* monoclinic Sn3Pb3SeS5 in Cm: DFT-PBEsol volume 25.7 Å³ per atom
* Sc6Bi2SbS3 in C2/m, -1.6% uniaxial strain along [010]: r²SCAN+D3(BJ)-ATM+SOC volume 21.2 Å³ per atom
* cubic GaRhHfMg in F-43m: N12-SX volume 16.7 Å³ per atom
* rhombohedral Ga4HgAs4Te in R3m: PET-OMat-S (machine-learned potential) volume 26.0 Å³ per atom
* HgCu in P-6m2: DFT-PBEsol volume 16.4 Å³ per atom
* YZn2Ge in P4/mmm, +1.6% biaxial strain in the (001) plane: DFT (LDA) volume 17.7 Å³ per atom
* AlIn3P2AsSb in P1, +2% uniaxial strain along [010]: hybrid DFT (HSE06) volume 27.2 Å³ per atom
* zinc-blende InSb in F-43m, +3% biaxial strain in the (001) plane: DFT-PBEsol volume 35.5 Å³ per atom [experimental value: unstrained InSb (F-43m): volume 33.98 Å³/atom (diffraction)]
* monoclinic TeSe3O8 in Pm: SevenNet-0+D3(BJ) (machine-learned potential) volume 14.8 Å³ per atom
* anatase TiO2 in I41/amd, +1% uniaxial strain along [110]: Buckingham (force field) volume 11.4 Å³ per atom [experimental value: unstrained TiO2 (I41/amd): volume 12.01 Å³/atom (diffraction)]
* trigonal Zn3HgTe4 in P3m1: DFT-PBEsol volume 29.5 Å³ per atom
* tetragonal PdSc2Mg2 in I4/mmm: DFT-PBEsol volume 20.8 Å³ per atom
* pseudocubic Si3P4 in P-43m, -0.75% (110) biaxial strain: vdW-DF volume 19.7 Å³ per atom
* triclinic SnZnCu2S3Se in P1, uniaxial strain ε = +2% along [010]: PET-OMAD-S+D3(BJ) (machine-learned potential) volume 19.6 Å³ per atom
* cubic RhFe2 in Fd-3m: hybrid DFT (HSE06) (remark: doubtful) volume 13.2 Å³ per atom
* triclinic InLi2RbBr5Cl in P1: WC volume 30.5 Å³ per atom
* rhombohedral V3Ta2Ge in R-3m: WC volume 14.7 Å³ per atom
* TiTaNbC3 in P4mm: SOGGA volume 10.6 Å³ per atom
* CdHBr in P1: DFT-PBEsol volume 27.0 Å³ per atom
* Fe3Rh4Ge in P4/mmm, at 8 GPa: SevenNet-l3i5 (machine-learned potential) (remark: doubtful: it relaxed to a cell whose proportions differ from the given one's by over 8%) volume 12.9 Å³ per atom
* tetragonal CaSrF4 in I4_1/amd: DFT-PBEsol volume 14.6 Å³ per atom
* AlN: vdW-DF2 volume 11.1 Å³ per atom [experimental value: volume 10.43 Å³/atom (diffraction)]
* TiIr3 in R-3m: DFT (r2SCAN) volume 14.3 Å³ per atom [experimental value: TiIr3 (Pm-3m): volume 14.36 Å³/atom (diffraction)]
* tetragonal AlCuCl4 in I-4: DFT (r2SCAN) volume 24.9 Å³ per atom [experimental value: AlCuCl4 (Pna21): volume 25.06 Å³/atom (293 K, diffraction)]
* monoclinic Pb2Ge2PAs3 in C2: DFT (r2SCAN) volume 25.8 Å³ per atom
* orthorhombic NbAsS in Immm: optB88-vdW volume 18.2 Å³ per atom
* MgCu2SiTe3Se in Cm: MS0 volume 25.9 Å³ per atom
* trigonal Sn2AuCu2 in P3m1: SOGGA volume 17.9 Å³ per atom
* hexagonal Al3ZnSc2 in P6_3/mmc: hybrid DFT (HSE06) volume 17.8 Å³ per atom
* monoclinic ZnCd5SeS3Te2 in Cm: Stillinger-Weber (force field) volume 27.3 Å³ per atom
* orthorhombic NiMnO2 in Cmmm, at a pressure of 4 GPa: DFT (r2SCAN) volume 9.7 Å³ per atom
* tetragonal CrTiN in P4/nmm: DFT (r2SCAN) volume 10.3 Å³ per atom